Simulation summary

Compound  Symmetry  Case  Theory  Remark  Result  experimental value
Ta2AgSb3  P-4m2  Pt_{Ag} defect, 1/4 substitution  GGA-PBE  doubtful: it includes the strain energy of another functional's geometry  substitutional energy -1.17 eV  -
Pt2GeSi  Pmn2_1  (1 0 0) face, d_slab = 7.3 Å  GGA-PBEsol  -  E_vac − E_F 4.85 eV  -
ZnCa2N2  I4/mmm  -  DFT-LDA  doubtful: it includes the strain energy of another functional's geometry  ΔH_f -0.99 eV per atom  formation enthalpy -379 kJ/mol (298 K, calorimetry)
CoFeB2  Pmc2_1  (0 1 0) face, d_slab = 3.9 Å  GGA-PBEsol  -  E_vac − E_F 4.77 eV  -
half-Heusler YAuSn  F-43m  (110) surface, 4.7 Å film  GGA-PBE  -  valence band maximum below the vacuum level 3.88 eV  -
ZnMgCd2S2Se2  Fmm2  -  GGA-PBE  doubtful  static dielectric constant 9.6  -
Pb7La3  Cmmm  -  PET-OMat-S (machine-learned potential)  -  ΔH_f -0.50 eV per atom  -
Ga4InP2As3  R3m  Ge_{In} defect, 1/4 substitution  revTPSS  doubtful: it includes the strain energy of another functional's geometry  substitutional energy 0.66 eV  -
Sn3SiC4  P-43m  Vac_{Si}^× defect, 32-atom supercell, elemental reference states  GGA-PBEsol  -  ΔE_f 8.35 eV  -
AuPd  R-3m  -  CHGNet 0.3.0 (machine-learned potential)  -  V/N 16.7 Å³ per atom  -
ZrHfN2  P4/mmm  -  PET-OMAD-S (machine-learned potential)  -  C44 106.2 GPa; Voigt-Reuss-Hill Poisson ratio ν_VRH 0.260; polycrystalline longitudinal sound velocity 6.482 km/s; polycrystalline shear wave velocity 3.690 km/s; Debye temperature from elastic constants 539.9 K  -
MoNbS4  P-3m1  As_{S} defect (site 2 of 4), x_As = 4.17%  r2SCAN+D3(BJ)  -  density of electronic states g(E) within roughly 0.4 eV on either side of the Fermi level 0.372 states/eV per atom  -